DFT results

r2SCAN meta-GGA gives ReP2 [C2/m] a volume per atom of 14 Å³/atom. r2SCAN meta-GGA predicts that TlPbLaF6 [Cmcm] has a volume per atom of 18 Å³/atom. r2SCAN meta-GGA gives ErPt2Si2 [I4/mmm] a volume per atom of 17 Å³/atom. r²SCAN+rVV10 gives Na2Th4P5 [P-3m1] a volume per atom of 25 Å³/atom. r2SCAN meta-GGA gives alpha-BaZn2As2 a volume per atom of 23 Å³/atom. Measurements on BaZn2As2 (Pnma) find a volume of 23.19 Å³/atom (diffraction). r2SCAN meta-GGA gives GaZrSbO6 [P312] a volume per atom of 11 Å³/atom. r2SCAN meta-GGA gives orthorhombic Bi2WO6 [Pca2_1] a volume per atom of 14 Å³/atom. In the lab, it shows a volume of 13.53 Å³/atom (296 K, diffraction). r2SCAN meta-GGA predicts that KTeF5 [P4/nmm] has a volume per atom of 16 Å³/atom. Experimentally, KTeF5 (Pbcm) has a volume of 17.48 Å³/atom (diffraction). r2SCAN meta-GGA gives CaLa3AlSi5 [Amm2] a volume per atom of 23 Å³/atom. r2SCAN meta-GGA predicts that BaSrPtBi [F-43m] has a volume per atom of 32 Å³/atom. r2SCAN meta-GGA gives HfPd2Cu [P4/mmm] a volume per atom of 15 Å³/atom. r2SCAN meta-GGA predicts that ZrCuSi2 [P4/nmm] has a volume per atom of 15 Å³/atom.